Calculated properties

| compound | symmetry | system | measured | theory | remark | result |
|---|---|---|---|---|---|---|
| PtPdSi₂ | Pmn2₁ | neutral antisite Pd on the Pt sublattice (Pd_Pt), pure-element reservoirs, 32-atom supercell | - | GGA-PBE | - | formation energy 0.28 eV |
| AlP | Imm2 | neutral Al monovacancy (V_Al), -1% biaxial strain in the (110) plane, 32-atom supercell | - | GGA-PBEsol | doubtful: the moment doesn't fit the electron count, so bands are partly filled on this k-mesh | net spin moment of the cell 1.889 μB; largest spin moment on one atom 0.178 μB |
| HInO2 | Pmn21 | (100) surface, 16.7 Å film | - | GGA-PBE | - | distance between the film's outermost nuclei 15.39 Å; shortest distance between two atoms 1.020 Å |
| Ru₃Al | Fm-3m | neutral Ru monovacancy (V_Ru) (next to 8 Ru), Al-rich limit, 32-atom supercell | - | DFT-LDA | - | formation energy 1.14 eV |
| quartz (SiO₂) | P3₂21 | (0001) facet, 5.5 Å thick film | SiO2 (amorphous): electron affinity = 0.9 eV (298 K) | LAK | - | electron affinity 4.38 eV |
| ReRu₃ | P6₃/mmc | (0001) facet, 4.3 Å thick film | - | optB88-vdW | - | work function 5.22 eV |
| CeCu₂Ge₂ | I4/mmm | (100) facet, 4.2 Å thick film | - | GGA-PBE | - | mean distance to the nearest neighbour 2.556 Å; shortest distance between two atoms 2.436 Å |
| MoSi2-type Hf₂Cu | - | (001) facet, 22.0 Å thick film | - | GGA-PBEsol | - | mean distance to the nearest neighbour 2.787 Å; distance between the film's outermost nuclei 19.75 Å; shortest distance between two atoms 2.750 Å |
| ordered Rb₀.₅Li₀.₅F | C2/c | - | volume = 15.92 Å³/atom (diffraction) | GGA-PBEsol | - | volume 15.5 Å³ per atom |
| rhombohedral BiI₃ | R-3 | ultrathin sheet, 1L | - | PBE+D3(BJ) | - | electron affinity 3.89 eV |
| L12 Cu₃Au | - | (111) facet, 4.4 Å thick film | - | r2SCAN meta-GGA | doubtful | density of states within about 0.2 eV of the Fermi level 0.304 states/eV per atom |
| Mg2Cd3O5 | Cm | - | - | DFT-LDA | - | volume 14.0 Å³ per atom |